LaSb (P6₃/mmc) was studied in BEEF-vdW, where its formation energy equals -1.12 eV per atom. In the lab, LaSb (Fm-3m) shows a formation enthalpy of -261.1 kJ/mol (300 K, direct-reaction isoperibol calorimetry).
LiHfRhPb (F-43m) was studied in PBEsol, where its formation energy equals -0.49 eV per atom.